Calculated properties

formula; symmetry; case; functional; remark; result; experiment
Sn2Si4C5Ge; P3m1; -; r2SCAN+rVV10; -; cell volume per atom 13.8 Å³/atom; -
rhombohedral CdCsN₃O₆; R3; -; GW (G₀W₀@PBE); -; calculated Eg (direct) 5.109 eV; -
wurtzite MgO; P6₃mc; at p = 4.5 GPa; rigid-ion Morse (force field); -; cell volume per atom 11.0 Å³/atom; MgO (Fm-3m) at ambient pressure: volume = 9.35 Å³/atom (300 K, diffraction)
rhombohedral AlFeLa₂O₆; R3̄; -0.75% (0001) biaxial strain; PBE; not the ground state; "maximum local spin moment 3.780 μ_B; energy relative to the unstrained structure 1.473 meV/atom; average in-plane stress (σxx + σyy)/2 (tensile > 0) -2.734 GPa"; -
trigonal ordered Ga₀.₅Al₀.₅P; P3m1; -; PBEsol; -; "ρ_calc 3.246 g/cm3; mean distance to the closest neighbouring atom 2.359 Å; a 3.847 Å; cell parameter along the c axis 12.66 Å; mean bond length between the P site and its 4 nearest neighbours 2.362 Å"; -
monoclinic ordered TiGe₀.₂₅Si₁.₇₅; C2; +3% [001] uniaxial strain; PET-OMAD-S (machine-learned potential); -; cell volume per atom 14.3 Å³/atom; -
monoclinic BrCl₂La; Pm; -1.5% [100] uniaxial strain; SevenNet-0 (machine-learned potential); -; cell volume per atom 28.7 Å³/atom; -
monoclinic BiInSe₈Ta₂; P2; -; MACE-MPA-0+D3(BJ) (machine-learned potential); -; cell volume per atom 24.7 Å³/atom; -
tetragonal Ba₂MnO₆Ti; P4/mmm; constrained to the Sr₂TiMnO₆ lattice; PBE; -; maximum local spin moment 2.543 μ_B; -
tetragonal Ag₄NiPdSn₂; P4̄m2; +3% shear deformation between [001] and [110]; PBEsol; -; "energy relative to the unstrained structure 2.701 meV/atom; τ 1.691 GPa"; -
Ca2MgPbGe2; P-4m2; -; r2SCAN; doubtful: it includes the strain energy of another functional's geometry; E_form -0.33 eV per atom; -
monoclinic NbO₅Ta; Pm; +2.4% (001) biaxial strain; revPBE; -; calculated E_gap 1.50 eV; -
orthorhombic MoNb; Cmmm; -; PBEsol; without LO-TO splitting; maximum zone-center phonon frequency (no LO-TO splitting) 249 cm^-1; -
InCuO; P4322; -; r2SCAN; -; cell volume per atom 18.1 Å³/atom; -
Hf4Zr2NbN7; C2/m; -1.5% uniaxial strain along [001]; PBE; -; "longest center-to-vertex distance in the Zr coordination polyhedron 2.355 Å; mean ε_trans 0.479 %"; -
monoclinic ordered Sn₀.₅Ge₀.₅Te; Cm; -; LDA; -; E_form -0.17 eV per atom; -
orthorhombic Al₂Pd₃Zn₃; Pmm2; at p = 12 GPa; PBE; -; cell volume per atom 13.6 Å³/atom; -
monoclinic CuMgO₂; Pm; -; PBE; -; magnetization M 0.17 μB per atom; -
Ti; Fm-3m; -; LDA; -; "elastic modulus C44 57.41 GPa; Voigt-Reuss-Hill Poisson ratio ν_VRH 0.374; longitudinal wave speed cL in a polycrystal 5.795 km/s; speed of sound (shear waves, polycrystal) 2.599 km/s; θD from elastic constants 346.0 K"; "Ti (P63/mmc): Debye temperature = 430 K (approximate); Ti (phase not stated): longitudinal speed of sound = 6070 m/s (polycrystal, 293 K, isotropic, unbounded solid), transverse speed of sound = 3125 m/s (polycrystal, 293 K, isotropic, unbounded solid); Ti (α (hcp), P63/mmc): Poisson's ratio = 0.33 (293 K)"
monoclinic LaO₃Sc; C2/m; -; rSCAN; -; CBM effective mass 1.05 m0; -
hexagonal CoPdSi; P6̄2m; FM ordering; PBEsol; -; "density of states within about 0.4 eV of the Fermi energy 0.815 states/eV per atom; degree of spin polarisation around EF -28.88 %; maximum local spin moment 0.423 μ_B"; -
Eu2AgCuAs2; P-6m2; -; MACE-MPA-0 (machine-learned potential); -; E_form -0.79 eV per atom; -
orthorhombic ordered InAs₀.₇₅Sb₀.₂₅; Pmm2; -; PET-OMat-S (machine-learned potential); -; E_form -0.19 eV per atom; -
trigonal AlC₂NbTi₂; P3m1; at p = 3 GPa; PBE; -; cell volume per atom 12.8 Å³/atom; -